Calculated properties

formula & space group & system & experiment & functional & cell volume per atom [Å³ per atom] \\
\hline
YLa & P$\bar{6}$m2, no. 187 & - & - & LDA & 31 \\
Co2PdNiGe4 & Pm & +1% uniaxial strain along [010] & - & PBEsol & 14 \\
SiO$_{2}$ & C222$_{1}$, no. 20 & - & volume 15.08 Å³/atom (diffraction) & BKS (force field) & 15 \\
Hf$_{3}$SiGe$_{2}$O$_{12}$ & P2, no. 3 & - & - & PBE & 20 \\